Calculated properties

Crystal & Symmetry & System & Method & Result & lab value \\
\hline
CdSc$_2$O$_4$ & Fd-3m & - & DFT-PBEsol & Poisson's ratio ν$_H$ in the Hill approximation 0.333; longitudinal wave speed c$_L$ in a polycrystal 6.838 km s⁻¹; isotropic aggregate V$_S$ 3.423 km s⁻¹; Debye temperature from elastic constants 488.3 K & - \\
Mg4HfGeO8 & F-43m & - & DFT-PBEsol & Poisson's ratio ν$_H$ in the Hill approximation 0.297; longitudinal wave speed c$_L$ in a polycrystal 6.938 km s⁻¹; isotropic aggregate V$_S$ 3.728 km s⁻¹; Debye temperature from elastic constants 560.8 K & - \\
Rh & - & - & PET-OMAD-S (machine-learned potential) & Poisson's ratio ν$_H$ in the Hill approximation 0.234; longitudinal wave speed c$_L$ in a polycrystal 6.355 km s⁻¹; isotropic aggregate V$_S$ 3.745 km s⁻¹; Debye temperature from elastic constants 519.2 K & Poisson's ratio = 0.27, longitudinal speed of sound = 6190 m/s (fcc, 293 K), transverse speed of sound = 3470 m/s, Debye temperature = 480 K (fcc) \\
zinc blende GeC & - & - & PET-OMAD-S (machine-learned potential) & Poisson's ratio ν$_H$ in the Hill approximation 0.186; longitudinal wave speed c$_L$ in a polycrystal 7.867 km s⁻¹; isotropic aggregate V$_S$ 4.888 km s⁻¹; Debye temperature from elastic constants 702.9 K & - \\
Mg$_2$RuH$_6$ & Fm-3m & - & DFT-PBEsol & Poisson's ratio ν$_H$ in the Hill approximation 0.218; longitudinal wave speed c$_L$ in a polycrystal 6.561 km s⁻¹; isotropic aggregate V$_S$ 3.939 km s⁻¹; Debye temperature from elastic constants 652.1 K & - \\
ordered Hf$_{0.5}$Zr$_{0.5}$Ni & Amm2 & - & DFT-PBEsol & Poisson's ratio ν$_H$ in the Hill approximation 0.387; longitudinal wave speed c$_L$ in a polycrystal 4.561 km s⁻¹; isotropic aggregate V$_S$ 1.960 km s⁻¹; Debye temperature from elastic constants 262.0 K & - \\
Y3AlO & Pm-3m & - & SG4 & Poisson's ratio ν$_H$ in the Hill approximation 0.242; longitudinal wave speed c$_L$ in a polycrystal 5.731 km s⁻¹; isotropic aggregate V$_S$ 3.342 km s⁻¹; Debye temperature from elastic constants 403.4 K & - \\
LaZr$_3$ & Pmm2 & - & DFT-PBEsol & Poisson's ratio ν$_H$ in the Hill approximation 0.328; longitudinal wave speed c$_L$ in a polycrystal 3.672 km s⁻¹; isotropic aggregate V$_S$ 1.859 km s⁻¹; Debye temperature from elastic constants 213.4 K & - \\
MgPtPdGe & Pmmm & - & DFT-PBEsol & Poisson's ratio ν$_H$ in the Hill approximation 0.390; longitudinal wave speed c$_L$ in a polycrystal 4.206 km s⁻¹; isotropic aggregate V$_S$ 1.787 km s⁻¹; Debye temperature from elastic constants 243.7 K & - \\
NbRuAs & F-43m & - & DFT-PBEsol & Poisson's ratio ν$_H$ in the Hill approximation 0.342; longitudinal wave speed c$_L$ in a polycrystal 5.842 km s⁻¹; isotropic aggregate V$_S$ 2.866 km s⁻¹; Debye temperature from elastic constants 371.8 K & - \\
Mg2Sc6C & Fm-3m & - & DFT (LDA) & Poisson's ratio ν$_H$ in the Hill approximation 0.326 & - \\
Ca4Co & Pm-3m & - & DFT-PBEsol & Poisson's ratio ν$_H$ in the Hill approximation 0.251; longitudinal wave speed c$_L$ in a polycrystal 4.636 km s⁻¹; isotropic aggregate V$_S$ 2.673 km s⁻¹; Debye temperature from elastic constants 277.6 K & - \\
zinc-blende GaN & F-43m & at 12 GPa & DFT-PBEsol & Poisson's ratio ν$_H$ in the Hill approximation 0.305; longitudinal wave speed c$_L$ in a polycrystal 7.677 km s⁻¹; isotropic aggregate V$_S$ 4.068 km s⁻¹; Debye temperature from elastic constants 613.6 K & GaN (P63mc) at ambient pressure: longitudinal speed of sound = 7.799 km/s (single crystal, average of measured single-crystal elastic constants), transverse speed of sound = 4.44 km/s (from the single-crystal elastic constants), Debye temperature = 600 K (298 K); GaN (wurtzite, P63mc) at ambient pressure: Poisson's ratio = 0.23 \\
zinc blende MgSe & - & - & DFT-r2SCAN & Poisson's ratio ν$_H$ in the Hill approximation 0.340; longitudinal wave speed c$_L$ in a polycrystal 4.770 km s⁻¹; isotropic aggregate V$_S$ 2.347 km s⁻¹; Debye temperature from elastic constants 264.2 K & - \\
La$_3$TlC & Pm-3m & - & DFT-PBEsol & Poisson's ratio ν$_H$ in the Hill approximation 0.246; longitudinal wave speed c$_L$ in a polycrystal 3.797 km s⁻¹; isotropic aggregate V$_S$ 2.204 km s⁻¹; Debye temperature from elastic constants 241.3 K & - \\
Sr$_2$PtZn & Amm2 & - & DFT-PBEsol & Poisson's ratio ν$_H$ in the Hill approximation 0.282; longitudinal wave speed c$_L$ in a polycrystal 3.125 km s⁻¹; isotropic aggregate V$_S$ 1.721 km s⁻¹; Debye temperature from elastic constants 189.1 K & - \\